Computed values

When a 2D sheet of monoclinic SnGeS4 (P2/m) (1 monolayer) is calculated with r²SCAN+rVV10, the ionization energy is 6.80 eV. When a 2D sheet of monoclinic In4Se3S (Cm) (1 monolayer) is calculated with PBE+D3(BJ) (remark: doubtful), the ionization energy is 6.04 eV. When the (0 1 0) facet of monoclinic HfTiO4 (hafnium titanate) (Pc) (slab thickness = 4.7 Å) is calculated with PBEsol, the ionization energy is 7.82 eV. When a 2D sheet of 3R-tungsten disulphide (3 layers thick) is calculated with HSE06@PBE (remark: doubtful), the ionization energy is 5.41 eV. When WS2 (R3m) is measured, the ionisation energy is 5.74 eV (film, 1 layer).